Simulation summary

Task: estimate the r2SCAN result for CeCrN2 in P21/c, No. 14.
Answer: B0 188 GPa

Task: estimate the r2SCAN result for AgAs2In3S2 in P-4m2, No. 115.
Answer: formation energy -0.5 eV/atom

Task: estimate the r2SCAN result for YMn2Pd9 in P4/mmm.
Answer: volumetric mass density 10.23 g/cm³, formation energy ΔEcp relative to the most competing phases 18 meV atom⁻¹, crystal binding energy relative to isolated atoms 4.48 eV/atom and electronic density of states at the Fermi level N(EF) 0.67 per eV per atom

Task: estimate the r2SCAN result for L12 Ir3Zr.
Answer: volume per atom 15 Å³ per atom
As measured, Ir3Zr (Pm-3m) has a volume of 15.33 Å³/atom (diffraction).